Simulation summary

TaVO5 [P2/m] | GGA-PBE | volume 16.2 Å³/atom [measured: TaVO5 (Pnma): volume 16.19 Å³/atom (diffraction)]
InGaO$_3$ [R3], Zn substitutional on In (Zn$_{In}$) (3-fold site), with 12.5% zinc | GGA-PBEsol | highest spin moment of any atom 0.094 μB